{"compound": "Bi₂O₂BrI", "space_group": "P4mm", "method": "PBE+D3", "remark": "without LO-TO splitting", "highest-frequency Γ mode without LO–TO splitting [cm-1]": 438}
{"compound": "beta-Si3N4", "space_group": "P63/m", "system": "started as P63/m", "method": "DFT-PBE", "remark": "without LO-TO splitting", "highest-frequency Γ mode without LO–TO splitting [cm-1]": 1029, "expt.": "highest zone-centre phonon 1047 cm⁻¹ (Raman)"}
{"compound": "rock salt ZrC", "method": "DFT (LDA)", "remark": "without LO-TO splitting", "highest-frequency Γ mode without LO–TO splitting [cm-1]": 446, "expt.": "zone-centre TO phonon 13 THz (zone-centre optical mode, TO and LO not distinguished)"}
{"compound": "MgZnSe2", "space_group": "R-3m", "system": "at 1 GPa", "method": "DFT (LDA)", "remark": "doubtful; without LO-TO splitting", "highest-frequency Γ mode without LO–TO splitting [cm-1]": 286}
{"compound": "wurtzite SiC", "method": "DFT-PBE", "remark": "without LO-TO splitting", "highest-frequency Γ mode without LO–TO splitting [cm-1]": 813, "expt.": "SiC (3C (zinc blende), F-43m): highest zone-centre phonon 797.5 cm⁻¹ (292 K, FTIR reflectance)"}
{"compound": "CdZnAsI", "space_group": "R3m", "method": "PBEsol+D3(BJ)", "remark": "without LO-TO splitting", "highest-frequency Γ mode without LO–TO splitting [cm-1]": 262}
{"compound": "Hf₃NbSe₈", "space_group": "C2/m", "method": "PET-MAD-S 1.6 (machine-learned potential)", "remark": "without LO-TO splitting", "highest-frequency Γ mode without LO–TO splitting [cm-1]": 253}
{"compound": "CuPt-ordered Ga₂PAs", "space_group": "R3m", "method": "DFT-PBEsol", "remark": "without LO-TO splitting", "highest-frequency Γ mode without LO–TO splitting [cm-1]": 351}